According to r2SCAN+rVV10, zinc blende mercuric selenide in #216 (-1% uniaxial strain along [111]) has a volume of 29.2 Å³ per atom. Measurements on unstrained HgSe (F-43m) find a volume of 27.98 Å³/atom (diffraction).
According to PET-OMAD-S (machine-learned potential), Cd2AsCl in I-42d has a volume of 28.8 Å³ per atom.
At the vdW-DF-cx level, CoTiNi2N in P4/mmm (on the lattice of CoPtNi2N) shows a density of states within about 0.4 eV of the Fermi level of 1.362 states/eV per atom and a largest spin moment on one atom of 0.001 μB.
According to DFT-PBEsol, CaTl2Br4 in C2/m has a hole mass (harmonic mean over directions) of 1.026 m_e, a shear modulus (Hill average) of 7.71 GPa, a Young's modulus (Hill average) of 19.29 GPa, a Poisson's ratio (Hill average) of 0.251, a longitudinal speed of sound in a polycrystal of 2.056 km/s and a transverse speed of sound in a polycrystal of 1.186 km/s.
At the r2SCAN+D3(BJ) level, Ti3V2WRh3Ga3 in #44 shows a magnetic moment of 0.64 μB per atom.
At the DFT-r2SCAN level, SrGa3Si in #107 (on the lattice of SrAl3Si) shows a mean distance to the nearest neighbour of 2.755 Å and a mean distance from the Ga site to its first shell of neighbours of 2.620 Å.
According to PBEsol+SOC, half-Heusler ZrRhSb has a calculated band gap of 1.18 eV.
According to HSE06+D3, ordered GaTe0.5Se0.5 in #160 (+3% biaxial strain in the (0001) plane, other dimensions held) has a calculated smallest direct gap of 0.987 eV, an energy relative to the unstrained cell of 14.93 meV/atom and a mean in-plane stress, positive in tension of 2.809 GPa. Experimentally, GaTe0.5Se0.5 (alloy, monoclinic, C2/m) has a band gap of 1.8 eV (nanostructure, photoluminescence).